According to WC, cubic LiMgPdSn in F-43m, No. 216 has a computed band gap of 0.00 eV.

At the PET-MAD-S 1.6 (machine-learned potential) level, rhombohedral La2Rh3Hg in R-3m, No. 166 shows a volume of 20.1 Å³ per atom.

According to r²SCAN, chalcopyrite CuGaS2 (+1.5% uniaxial deformation along [100], cell otherwise fixed) has a computed band gap of 1.18 eV. When unstrained CuGaS2 (chalcopyrite, I-42d) is measured, the band gap is 2.5 eV (298 K, direct).

According to r²SCAN, rhombohedral CaCoF6 in R-3m, No. 166 (at the lattice parameters of BaCoF6) has a net magnetic moment of 0.62 μB per atom.

At the optB88-vdW level, Rb2Sn2O3 in R-3m (+3.6% shear strain between [1-100] and [0001]) shows an energy relative to the unstrained cell of 1.352 meV/atom and a shear stress of 0.479 GPa.

At the GGA-PBEsol level, tetragonal AuPbTeF in P4/nmm, No. 129 (remark: without LO-TO splitting) shows a highest zone-center phonon frequency of 213 cm⁻¹.

At the GGA-PBEsol level, monoclinic Na2AuGaF6 in C2/m, No. 12 shows a mean electron effective mass of 0.83 electron masses.

At the PBEsol+SOC level, orthorhombic PuCoC2 in Amm2, No. 38 (+0.75% (001) biaxial strain) shows a net magnetic moment of 1.07 μB per atom.

At the GGA-PBEsol level, rhombohedral Sc3InO6 in R3, No. 146 shows a median energy of the optical transitions of 7.646 eV.

At the GGA-PBEsol level, cubic TiPt2Al in Fm-3m, No. 225 shows a volume of 15.0 Å³ per atom.

At the r²SCAN level, rhombohedral Co3AgAu2Sb6 in R-3, No. 148 shows a computed band gap of 0.00 eV.

At the WC level, BaSrCdLaTe4 in Imma (Imma order with 50% unlike pairs) (remark: doubtful: it includes the strain energy of another functional's geometry) shows a formation energy of -1.32 eV per atom.

At the TASK level, Mg2Y6N in Fm-3m (-2.4% biaxial strain in the (001) plane, other dimensions held) shows a density of states within about 0.2 eV of the Fermi level of 0.505 states/eV per atom.

At the HSE level, cubic Sr2ZrHfO6 in Fm-3m, No. 225 (at the lattice parameters of Sr2ZrTiO6) shows a mean electron effective mass of 0.45 electron masses.

According to GGA-PBEsol, tetragonal RhCo3Al4 in P4/mmm, No. 123 (+0.75% [001] uniaxial strain) has a volume of 11.8 Å³ per atom.

At the r²SCAN level, triclinic AgAlGeS4 in P1, No. 1 shows a mean electron effective mass of 1.50 electron masses.

According to AM05, MnReIr8 in P4/m (spins 120° spiral) has a net magnetic moment of 0.00 μB per atom.

At the mBJ level, triclinic Mg3ZnPb2S4Se2 in P1, No. 1 (-1.5% (001) biaxial strain) shows a computed smallest direct gap of 2.562 eV.

At the B1WC level, monoclinic K2SnHfSe4 in P2/m, No. 10 (46% unlike-species pairs, P2/m ordering) shows a computed band gap of 0.75 eV.

At the PET-OMat-S (machine-learned potential) level, tetragonal SnGe7 in P-4m2, No. 115 shows a bulk modulus of 51 GPa.

According to GGA-PBEsol, stannite Cu2HgSnSe4 (+2% (001) biaxial strain) has a volume of 24.5 Å³ per atom. In experiments on unstrained Cu2HgSnSe4 (I-42m), the volume is 24.25 Å³/atom (diffraction).

According to MS1, PbHg3Te4 in Amm2 has a formation energy of -0.18 eV per atom.

At the HSE level, tetragonal HfGeO4 in I-4m2, No. 119 shows a computed smallest direct gap of 5.239 eV, a shear modulus (Hill average) of 66.00 GPa, a Young's modulus (Hill average) of 178.2 GPa, an elastic constant C11 of 338.2 GPa, an elastic constant C12 of 112.6 GPa and an elastic constant C13 of 149.6 GPa.

At the MACE-MPA-0 (machine-learned potential) level, CrGaF6 in R-3 shows a volume of 12.9 Å³ per atom.

At the r²SCAN level, tetragonal Al2Zr2TeSe in P4mm, No. 99 shows a computed band gap of 0.00 eV.

According to r²SCAN, hexagonal YRu2Cd3 in P6/mmm, No. 191 (at 15 GPa) has a change in volume of -9.785 %.

According to HSE, MgSc2Ru in P4/mmm has an elastic constant C13 of 49.08 GPa, an elastic constant C33 of 72.16 GPa, an elastic constant C44 of 60.67 GPa, a Poisson's ratio (Hill average) of 0.239, a longitudinal speed of sound in a polycrystal of 5.535 km/s and a transverse speed of sound in a polycrystal of 3.243 km/s.

According to EAM (force field), orthorhombic CoPd2Ni5 in Cmmm, No. 65 has a shear modulus (Hill average) of 58.52 GPa, a Young's modulus (Hill average) of 156.4 GPa, a Poisson's ratio (Hill average) of 0.337, a longitudinal speed of sound in a polycrystal of 4.942 km/s, a transverse speed of sound in a polycrystal of 2.453 km/s and an elastic Debye temperature of 357.3 K.

At the SevenNet-l3i5 (machine-learned potential) level, Fe7Ni2 in P-3m1 shows a bulk modulus of 93 GPa.

According to GGA-PBEsol, tetragonal Ti3AuIn2 in P4/mmm, No. 123 (-3% (001) biaxial strain) (remark: doubtful) has an energy relative to the unstrained cell of 16.05 meV/atom.

At the r²SCAN level, orthorhombic Ru5NiAl6 in Cmmm, No. 65 shows a formation energy of -0.75 eV per atom.

According to DFT-LDA, cubic CuInF4 in P-43m, No. 215 (at 4 GPa) has a volume of 15.2 Å³ per atom.